compound; space group; case; theory; remark; result; experimental value
tetragonal Cs2Na2Mg4SbAs3; I4mm, No. 107; (001) biaxial strain, ε = -3.6%; DFT-r2SCAN; -; εs 10.8; -
tetragonal TiCo2Pt; P4/mmm, No. 123; (001) biaxial strain, ε = -0.75%; SevenNet-l3i5 (machine-learned potential); -; softest optical mode frequency at q = 0 (negative if unstable) -28.65 1/cm; -
wolframite-type InVO4; P2/c; +0.75% biaxial strain in the (100) plane; r2SCAN+SOC; -; cell volume per atom 11.1 A^3/atom; unstrained InVO4 (Cmcm): volume 13.53 Å³/atom (diffraction)
monoclinic PdPt5; C2/m, No. 12; -; DFT (LDA); -; enthalpy of formation -0.02 eV atom⁻¹; -
zinc-blende MgSe; F-43m, No. 216; (111) biaxial strain, ε = +2.4%; DFT (LDA); -; "softest optical mode frequency at q = 0 (negative if unstable) 266.6 1/cm; average electronic part of the relative permittivity 4.843; long-wavelength index of refraction (isotropic average) 2.201; optical birefringence (extraordinary minus ordinary) -0.007"; "unstrained MgSe (phase not stated): refractive index 2.44 (at 589 nm); unstrained MgSe (rock salt, Fm-3m): electronic permittivity 5.9"
trigonal Sr3S2Se; P-3m1, No. 164; -; PET-MAD-S 1.6 (machine-learned potential); -; cell volume per atom 28.7 A^3/atom; -
trigonal TaNb3VN5; P3m1, No. 156; -; DFT-PBEsol; -; enthalpy of formation -1.30 eV atom⁻¹; -
L12 Pd3Sn; Pm-3m; -; PBEsol+DMFT; -; "largest long-lived d-shell local moment in the paramagnetic state 0.000 Bohr magnetons; maximum short-time (τ = 0) d-shell moment 0.673 Bohr magnetons; quasi-particle mass in units of the bare band mass 1.026"; -
orthorhombic Be2C3; Pnnm, No. 58; +2.4% uniaxial deformation along [010]; DFT-PBEsol; without LO-TO splitting; highest-frequency Γ mode without LO–TO splitting 1849 1/cm; -
permingeatite (Cu3SbSe4); -; -; PET-OMat-S (machine-learned potential); -; enthalpy of formation -0.18 eV atom⁻¹; formation enthalpy -178.6 kJ/mol (298 K, EMF)
Ba2SrPbPt2O6; Cm; -1.6% biaxial strain in the (010) plane; DFT-r2SCAN; -; softest optical mode frequency at q = 0 (negative if unstable) 30.50 1/cm; -
trigonal Cd2ZnSe2Te; P3m1, No. 156; -; DFT (LDA); -; theoretical minimum direct band gap 0.595 eV; -
rhombohedral LiThNS; R-3m, No. 166; -; DFT-PBEsol; -; bulk modulus B 92 GPa; -
rhombohedral Ba2SrAs2O8; R-3m, No. 166; -; DD-RSH-CAM; -; theoretical minimum direct band gap 8.564 eV; -
tetragonal VCuAl; P4/nmm, No. 129; -; r2SCAN+SOC; -; cell volume per atom 13.2 A^3/atom; -
tetragonal CoAlCu; I4mm, No. 107; -; DFT-HSE06; -; theoretical energy band gap 0.00 eV; -
rhombohedral Li2NaInCl6; R3, No. 146; biaxially strained by -2.4% in the (10-10) plane, cell otherwise fixed; DFT-r2SCAN; -; softest optical mode frequency at q = 0 (negative if unstable) 95.04 1/cm; -
NaC2Se2; C2/m; -; PBEsol+D3; -; harmonic average of the effective mass of holes over crystal directions 0.306 m_0; -
La3AuGa2; P4/mmm; -2.25% biaxial strain in the (001) plane, other dimensions held; DFT-HSE06; -; softest optical mode frequency at q = 0 (negative if unstable) 49.16 1/cm; -
orthorhombic Mo3B4; Immm, No. 71; -; PET-OMAD-S (machine-learned potential); -; "Voigt–Reuss–Hill shear modulus 164.8 GPa; aggregate Young's modulus Y (VRH) 414.7 GPa; νH 0.258; longitudinal sound velocity vl (polycrystalline) 7.814 km/s; transverse acoustic velocity vT in polycrystalline form 4.463 km/s; elastic Debye temperature θD 697.4 K"; -
trigonal Cs4SnPb3Sb4; P3m1, No. 156; -; DFT-PBEsol; -; "transverse acoustic velocity vT in polycrystalline form 1.346 km/s; elastic Debye temperature θD 129.4 K"; -
CoSn2; Fm-3m; +1% biaxial strain in the (001) plane, other dimensions held; optB88-vdW; -; "N(E) within ~0.2 eV of EF 0.692 states/eV per atom; average electron speed at the Fermi level 4.733 10⁵ m/s; E(ε) − E(0) 2.515 meV/atom; mean in-plane normal stress in the tension-positive convention 1.748 GPa"; -
cubic BaSnF6; Fm-3m, No. 225; biaxially strained by +1.6% in the (001) plane, cell otherwise fixed; DFT-HSE06; -; "theoretical minimum direct band gap 8.009 eV; E(ε) − E(0) 4.019 meV/atom; mean in-plane normal stress in the tension-positive convention 1.597 GPa"; -
orthorhombic Mg2OS; Pmmn, No. 59; biaxially strained by +1.6% in the (001) plane, cell otherwise fixed; r2SCAN+D3(BJ); -; "E(ε) − E(0) 5.266 meV/atom; mean in-plane normal stress in the tension-positive convention 3.936 GPa"; -